DFT results

w-BN, at 2 GPa; LDA; ε_s 6.6 [measured: BN (phase not stated) at ambient pressure: static permittivity = 4.2 (ceramic, at 60 Hz)]
wurtzite ZnS (P63mc), started as wurtzite; PBE; ε_s 9.2 [measured: ZnS (sphalerite, F-43m): static permittivity = 8.3 (mineral)]
CuAu-ordered Ga2PAs; PBEsol (remark: doubtful); ε_s 14.2
KBBF (KBe2BO3F2) (R32); PBE; ε_s 5.7
rutile SnO2 (P42/mnm); PBE (remark: doubtful); ε_s 12.8 [measured: static permittivity = 9 (ceramic)]
TiK2F6 (#164); PBEsol; ε_s 9.9
AlInN2 (#156); PBEsol (remark: doubtful); ε_s 11.0
α-AlLiO2, +0.5% biaxial strain in the (0001) plane; PBEsol; ε_s 11.5
NaH (Fm-3m); PBE+D3; ε_s 9.0
Al3PAs2 (P3m1); PBEsol; ε_s 11.2
rhombohedral SbI3, at 8 GPa; PBE+D3(BJ); ε_s 21.4 [measured: SbI3 (R-3) at ambient pressure: static permittivity = 9.1 (at 375 MHz)]
TaLi2SbO6 (#148); PBE; ε_s 32.3
chalcopyrite GaAgS2 (#122), started as I-42d; PBEsol (remark: doubtful); ε_s 10.2 [measured: static permittivity = 8.41 (average over crystal directions)]
AlGaYN3 (#156), on the lattice of InGaAlN3; PBEsol; ε_s 11.7
TiSiO4 (Cmmm); PBEsol (remark: doubtful); ε_s 103.3 [measured: Ti0.5Si0.5O2 (alloy): static permittivity = 23 (sol-gel film calcined at 600 C, 0.5 kHz to 13 MHz, approximate)]
GeSi3O8 (#12); r²SCAN; ε_s 11.3